Computed values

Within HSE06@PBE, InAl2BN4 in P3m1 is found to have a theoretical band gap of 2.43 eV.
Ba2 O6 Pb1 Zr1 in I4/m, tetragonal was studied in HSE06@PBE, where its theoretical band gap equals 3.87 eV.
Cs3 H4 Na1 in Pmmm, orthorhombic was studied in rSCAN, where its theoretical band gap equals 1.99 eV.
Si1 Sn1 in Pmma, orthorhombic (-2.4% biaxial strain parallel to (001)) was studied in PBE0, where its theoretical band gap equals 0.00 eV.
As1 I1 Ni1 Pt1 in P3m1, trigonal was studied in DFT (PBEsol), where its theoretical band gap equals 0.00 eV.
Within rVV10, Cu1 La1 S2 in P2_1/c, monoclinic (under 4 GPa) is found to have a theoretical band gap of 1.23 eV.
Within HSE06@PBE, Al2CS in R3m is found to have a theoretical band gap of 1.77 eV.
Within DFT (PBE), Ga2 La1 O6 Y1 in R32, rhombohedral (lattice parameters set to LaYAl2O6 values) is found to have a theoretical band gap of 4.89 eV.
Within DFT (PBE), MgZrCl3 in Cmcm is found to have a theoretical band gap of 0.00 eV.
F1 N1 Zr1 in F-43m, cubic (+1% strain applied along the [001] axis) was studied in HSE06@PBE, where its theoretical band gap equals 4.82 eV.
Within r2SCAN meta-GGA, PtPdGeSi in Pmc21 (+1.6% uniaxial strain along [001], other dimensions held) is found to have a theoretical band gap of 0.00 eV.
La2BiAlO6 in Fm-3m was studied in DFT (PBE), where its theoretical band gap equals 0.88 eV.
Cd2 Se2 Te1 Zn1 in P3m1, trigonal was studied in GW (G0W0@PBE), where its theoretical band gap equals 1.03 eV.
Al8 As2 P3 Sb3 in P3m1, trigonal (lattice parameters set to Ga8P3As2Sb3 values) was studied in revPBE (remark: doubtful: the gap is so narrow that the bands may be crossed or inverted), where its theoretical band gap equals 0.13 eV.
Within GFN1-xTB (tight binding), Mo4SSe7 in Cm (+2.4% biaxial strain in the (100) plane, other dimensions held) (remark: doubtful: it relaxed to a cell whose proportions differ from the given one's by over 8%) is found to have a theoretical band gap of 0.69 eV.
Ge5 Si3 in Cm, monoclinic (+4.5% strain applied along the [100] axis) was studied in DFT (PBEsol) (remark: doubtful: the gap is so narrow that the bands may be crossed or inverted), where its theoretical band gap equals 0.05 eV.
When Al1 In3 P4 (alloy, P63mc) is measured, the band gap is 2.05 eV (nanostructure, 300 K, cathodoluminescence). Within r2SCAN+D3(BJ)-ATM, Al1 In3 P4 in P-43m, cubic (+2.4% biaxial strain parallel to (001)) is found to have a theoretical band gap of 1.48 eV.
buetschliite (K2CaC2O6) was studied in r2SCAN+rVV10, where its theoretical band gap equals 5.05 eV.
Cu1 In1 in P-6m2, hexagonal was studied in DFT (PBEsol), where its theoretical band gap equals 0.00 eV.
Experiment gives In0.5Ga0.5N (alloy, wurtzite, P63mc) a band gap of 1.75 eV (film, 295 K, optical absorption). Within DFT (PBEsol), Ga1 In1 N2 in P-4m2, tetragonal (+2% strain applied along the [110] axis) is found to have a theoretical band gap of 0.23 eV.
Within GW (G0W0@PBE), C3Si in P63mc is found to have a theoretical band gap of 2.95 eV.
Experiment gives unstrained SrTiO3 (perovskite, Pm-3m) a band gap of 3.1 eV (indirect). cubic SrTiO3 (+3% (001) biaxial strain, out-of-plane dimension fixed) was studied in DFT (PBEsol), where its theoretical band gap equals 1.66 eV.
Al4ZrC4 in P-3m1 (at 16 GPa) was studied in r2SCAN meta-GGA, where its theoretical band gap equals 0.00 eV.
As measured, La2 O6 Ti1 Zn1 (P21/c) has a band gap of 3.9 eV (powder, diffuse reflectance). Within HSE03, La2 O6 Ti1 Zn1 in R-3, rhombohedral is found to have a theoretical band gap of 4.47 eV.